| crystal | symmetry | system | theory | remark | top zone-centre optical mode [cm⁻¹] | measured |
|---|---|---|---|---|---|---|
| W3SnSe4Te4 | Pmm2 | - | rVV10 | without LO-TO splitting | 243 | - |
| InAl2P2As | I-4m2, no. 119 | - | PET-OMAD-S (machine-learned potential) | without LO-TO splitting | 412 | - |
| RbLiGeF6 | P312, no. 149 | - | r2SCAN meta-GGA | without LO-TO splitting | 612 | - |
| 2H-NbS2 | P63/mmc | - | rev-vdW-DF2 | without LO-TO splitting | 400 | NbS2 (3-layer polytype, R3m): highest zone-centre phonon = 450 cm⁻¹ (Raman spectroscopy) |
| β-PtO2 | - | uniaxially strained by -4.5% along [001], zero transverse strain | PET-OMAD-S+D3(BJ) (machine-learned potential) | without LO-TO splitting | 743 | unstrained PtO2 (α, P-3m1): highest zone-centre phonon = 560 cm⁻¹ (Eg, highest of Raman-active modes only, Raman scattering) |
| InAlO3 | R3m, no. 160 | +1% axial strain in the [11-20] direction | r2SCAN meta-GGA | without LO-TO splitting | 671 | - |
| α-VIr | Cmmm, no. 65 | +1.2% axial strain in the [010] direction | HSE06 hybrid DFT | without LO-TO splitting | 392 | - |
| Fe2MnPd | Cmmm, no. 65 | - | PET-OMat-S (machine-learned potential) | not the ground state; without LO-TO splitting | 268 | - |